DFT results

We ran DFT-r2SCAN on Ca2Cd3Cu2 (C2/m, monoclinic) and found that its Cd-site bond distance averaged over the first neighbor shell is 3.064 Å.

We ran DFT-r2SCAN on Sr3CaO4 (Pm-3m, cubic) and found that its ΔEf is -3.00 eV atom⁻¹.

We ran DFT-HSE06 on Sc6GeTe4S (C2/m) and found that its electronic DOS in a window of about ±0.4 eV centered on the Fermi energy is 0.417 states/eV per atom.

We ran DFT-r2SCAN on Ga2PSb (P3m1, trigonal) (P3m1-type order, 12% pairs of dissimilar atoms) and found that its calculated density is 4.970 g/cm3, its average nearest-neighbor distance is 2.466 Å, its a-axis lattice constant is 4.088 Å and its c-axis lattice parameter is 26.98 Å.

When Ti2CrPt (Ama2, orthorhombic) is calculated with DFT-PBEsol (remark: not the ground state), the electronic DOS in a window of about ±0.2 eV centered on the Fermi energy is 0.966 states/eV per atom, the spin polarization near EF is 20.43 % and the maximum site-projected spin moment is 1.061 Bohr magnetons.

We ran DFT-HSE06 on Sc5Co4Pb (P4/mmm, tetragonal) (remark: doubtful: it relaxed to a cell whose proportions differ from the given one's by over 8%) and found that its volume is 18.1 Å3/atom.

We ran DFT-r2SCAN on Ca4Sb2S (I4/mmm) and found that its a-axis lattice constant is 5.143 Å, its c-axis lattice parameter is 16.37 Å, its calculated density is 3.342 g/cm3 and its average nearest-neighbor distance is 2.810 Å.

We ran DFT-r2SCAN on Sn7Ge4Si (P3m1, trigonal) and found that its ΔEf is 0.10 eV atom⁻¹.

We ran DFT-HSE06 on Li2MgGe (F-43m, cubic) (same cell size and shape as Li2MgSi) and found that its calculated Eg (direct) is 2.123 eV.

When CsRbCa2P2 (P4mm, tetragonal) is calculated with PET-OMat-S (machine-learned potential), the ΔEf is -0.80 eV atom⁻¹.

We ran DFT-r2SCAN on CdPo (F-43m, cubic) (remark: without LO-TO splitting) and found that its highest phonon wavenumber at q = 0 (without LO–TO splitting) is 119 cm^-1.

We ran PET-OMat-S (machine-learned potential) on Rb2PbCl4 (C2/m, monoclinic) (remark: doubtful: it relaxed to a cell whose proportions differ from the given one's by over 8%) and found that its ΔEf is -1.78 eV atom⁻¹.

We ran PET-OMAD-S (machine-learned potential) on beta-FeSi2 (at 6 GPa) and found that its volume is 11.8 Å3/atom. When FeSi2 (Cmce) at ambient pressure is measured, the volume is 12.54 Å³/atom (diffraction).

We ran DFT-r2SCAN on ScPtAgAl (F-43m, cubic) and found that its second-order elastic constant C44 is 43.10 GPa, its Poisson's ratio (Voigt–Reuss–Hill average) is 0.391, its polycrystalline longitudinal sound velocity is 4.413 km/s, its transverse sound velocity vt of the polycrystalline aggregate is 1.870 km/s and its Debye temperature (elastic) is 246.3 K.

We ran DFT-r2SCAN on AuCu I (uniaxial strain ε = +0.8% along [110]) and found that its electronic DOS in a window of about ±0.2 eV centered on the Fermi energy is 0.289 states/eV per atom, its strain energy is 0.237 meV per atom and its uniaxial stress (tension positive) is 0.598 GPa.

We ran MACE-MPA-0 (machine-learned potential) on Ti2W2C3 (R3m) and found that its bulk modulus B is 254 GPa.

When WRu (P4/nmm, tetragonal) is calculated with PET-OMAD-S (machine-learned potential), the volume is 14.6 Å3/atom.

We ran OFR2 on La2IrO5 (I4/m, tetragonal) (biaxial ε∥ = +1.6%, (100) plane) and found that its electronic DOS in a window of about ±0.4 eV centered on the Fermi energy is 0.628 states/eV per atom.

When NbGe7C8 (P3m1, trigonal) (same cell size and shape as NbSi7C8) is calculated with DFT-r2SCAN, the optical reflectivity at a wavelength of 589 nm is 24.36 %, the index of refraction at 589 nm is 2.944, the extinction coefficient κ (λ = 589 nm) is 0.112, the index of refraction at 193 nm is 3.659 and the extinction coefficient κ (λ = 193 nm) is 1.175.

When MoSn4 (I-42m, tetragonal) is calculated with DFT (LDA), the calculated bandgap energy is 0.00 eV.

We ran revM06 on CaK2Se2 (P-3m1) and found that its calculated bandgap energy is 4.04 eV.

We ran r2SCAN50 on CaZnSiGeN4 (I-4) (+1% biaxial strain in the (001) plane) and found that its calculated bandgap energy is 6.51 eV.

When La3Ni4Ga2 (C2/m, monoclinic) (biaxial ε∥ = +0.8%, (100) plane) is calculated with DFT-r2SCAN, the electronic DOS in a window of about ±0.2 eV centered on the Fermi energy is 0.742 states/eV per atom, the strain energy is 0.548 meV per atom and the average in-plane stress (tensile positive) is 0.682 GPa.

When Sc4Se3Te3 (R-3m) is calculated with HSE06+D3, the volume is 27.3 Å3/atom.

We ran DFT-HSE06 on 1T-PtSe2 (P-3m1, trigonal) (remark: doubtful: it includes the strain energy of another functional's geometry) and found that its total energy with respect to the P21/c structure is -55.76 meV per atom.

We ran DFT-r2SCAN on Y2Ga2Ge2N (I4/mmm) (at 7.5 GPa) and found that its electronic DOS in a window of about ±0.2 eV centered on the Fermi energy is 0.340 states/eV per atom.

We ran vdW-DF-cx on C14H14N4O4 (P-1, triclinic) and found that its calculated bandgap energy is 1.55 eV.

We ran DFT-HSE06 on Y2PdZn (P4/mmm, tetragonal) and found that its electronic DOS in a window of about ±0.2 eV centered on the Fermi energy is 0.489 states/eV per atom, its average band velocity magnitude at EF is 5.465 10⁵ m/s, its GH is 35.40 GPa, its Young's modulus (Voigt–Reuss–Hill average) is 91.81 GPa, its second-order elastic constant C11 is 128.4 GPa and its second-order elastic constant C12 is 51.15 GPa.

We ran DFT-PBEsol on Ir3Au (I4/mmm) (on the lattice of Ir3Rh) and found that its electronic DOS in a window of about ±0.2 eV centered on the Fermi energy is 0.996 states/eV per atom.

We ran B1WC on PbCd2ZnSe4 (P1) and found that its calculated bandgap energy is 1.86 eV.

We ran DFT (LDA) on ZrTiS4 (P2/m, monoclinic) (biaxial ε∥ = -1.5%, (100) plane) and found that its strain energy is 5.446 meV per atom and its average in-plane stress (tensile positive) is -2.597 GPa.

When NaS (Cmce, orthorhombic) is calculated with HSE03, the calculated Eg (direct) is 2.746 eV.